Computed values

Formula; Space group; experiment; Functional; Volume per atom [A^3/atom]
perovskite-type RbNbO3; Amm2; volume = 13.63 Å³/atom (300 K, diffraction); DFT-PBEsol; 13.4